DFT results

formula	symmetry	measured	theory	result
antifluorite K2PtCl6	Fm-3m	-	r2SCAN+rVV10	theoretical direct gap Eg^dir 1.95 eV
TiGe2O6	R3, #146	-	HSE06	theoretical direct gap Eg^dir 4.52 eV
BiPO4	P2_1/m, #11	-	HSE06	theoretical direct gap Eg^dir 5.52 eV
PbSb2Te4	R-3m, #166	-	HSE06	theoretical direct gap Eg^dir 0.41 eV
Zn2AlPS2	Imm2	-	HSE06	theoretical direct gap Eg^dir 3.42 eV
RbNaSn2P2	P-6m2, #187	-	optB88-vdW	theoretical direct gap Eg^dir 0.31 eV
Li5NbSi2O9·H2O	P1, #1	-	HSE06	theoretical direct gap Eg^dir 4.45 eV
IrPS	Pmn2_1, #31	-	HSE06	theoretical direct gap Eg^dir 2.43 eV
GeCl2	P4_122, #91	-	rev-vdW-DF2	theoretical direct gap Eg^dir 1.95 eV
Cs3ZnH5	I4/mcm, #140	-	HSE06	theoretical direct gap Eg^dir 3.62 eV
PtS2	P6_3mc, #186	-	HSE06	theoretical direct gap Eg^dir 1.90 eV
HBr	Cmc2_1, #36	HBr (cubic, Fm-3m): density 2.78 g/cm³ (100 K)	HSE06	theoretical direct gap Eg^dir 6.21 eV; mass per unit volume 2.26 g/cc
Na7TaAs4	Pmn2_1, #31	-	HSE06	theoretical direct gap Eg^dir 1.98 eV; bandgap calculated with spin–orbit coupling (SOC) 1.82 eV
CsMgI3	P6_3/mmc, #194	band gap 4.8 eV (CsNiCl3 type, approximate value)	r²SCAN	theoretical direct gap Eg^dir 3.83 eV
NaAgTe	Pnma, #62	-	r²SCAN	theoretical direct gap Eg^dir 0.92 eV
Rb2TlSn3F9	P3c1	-	HSE06	theoretical direct gap Eg^dir 4.76 eV; bandgap calculated with spin–orbit coupling (SOC) 4.26 eV
Rb2ZnSn	Cmcm, #63	-	HSE06	theoretical direct gap Eg^dir 0.95 eV; mass per unit volume 3.65 g/cc; ΔE vs. competing phases -18 meV per atom
ordered Sn0.5Ge0.5Se	Pmc2_1, #26	-	HSE06	theoretical direct gap Eg^dir 1.48 eV; bandgap calculated with spin–orbit coupling (SOC) 1.10 eV
NaLi3MoO5	Cc, #9	-	HSE06	theoretical direct gap Eg^dir 4.49 eV
Ag2BeSiTe4	I-4, #82	-	HSE06	theoretical direct gap Eg^dir 1.82 eV
SrTa4O11	P6322	-	r²SCAN	theoretical direct gap Eg^dir 4.15 eV
TlTaS3	Pnma	band gap 0.78 eV (chain structure of edge-sharing double octahedra, powder, optical measurement)	r2SCAN+rVV10	theoretical direct gap Eg^dir 0.57 eV
CsCuO	Cmcm, #63	-	HSE06	theoretical direct gap Eg^dir 2.26 eV
Cs6PtO2	P-31m, #162	-	HSE06	theoretical direct gap Eg^dir 2.20 eV
Pb2MgMoO6	Pmn2_1, #31	-	HSE06	theoretical direct gap Eg^dir 2.65 eV
BaCd2P2	P-3m1, #164	band gap 1.51 eV (extrapolated with Varshni's formula, for 0 K, by photoluminescence)	HSE06	theoretical direct gap Eg^dir 1.48 eV
rhombohedral CsPbF3	-	-	HSE06	theoretical direct gap Eg^dir 4.76 eV
Cd2BeO3	Cmc2_1, #36	-	HSE06	theoretical direct gap Eg^dir 2.40 eV; mass per unit volume 6.47 g/cc; ΔE vs. competing phases 60 meV per atom
TlCrS2	R-3m, #166	-	HSE06	theoretical direct gap Eg^dir 1.68 eV
Y2GeBr2	R-3m, #166	-	HSE06	theoretical direct gap Eg^dir 1.05 eV
BaNiF6	R-3, #148	-	r²SCAN	theoretical direct gap Eg^dir 2.28 eV
Au3VTe4	P-43m	-	HSE06	theoretical direct gap Eg^dir 1.24 eV